DFT-HSE06 predicts that wolframite InTaO4 (P2/c) has a formation energy of -2.45 eV atom⁻¹.
r2SCAN+rVV10 gives BaHgO2 (P21212) a formation energy of -1.77 eV atom⁻¹.
r2SCAN+U gives V₂UO₆ (#162) a formation energy of -2.83 eV atom⁻¹.
DFT-r2SCAN predicts that Sc2Ir (Pnma) has a formation energy of -0.83 eV atom⁻¹.
DFT-r2SCAN gives BaMoO4 (P-6) a formation energy of -2.60 eV atom⁻¹. As measured, BaMoO4 (scheelite, tetragonal, I41/a) has a formation enthalpy of -1550 kJ/mol (powder, 298.15 K, solution calorimetry).
r2SCAN+rVV10 gives ThKCs₄P₃ (#12) a formation energy of -0.69 eV atom⁻¹.
DFT-r2SCAN predicts that LuNaO₂ (#166) has a formation energy of -3.06 eV atom⁻¹.
DFT-r2SCAN predicts that AlEr₂Si₂ (#71) has a formation energy of -0.77 eV atom⁻¹.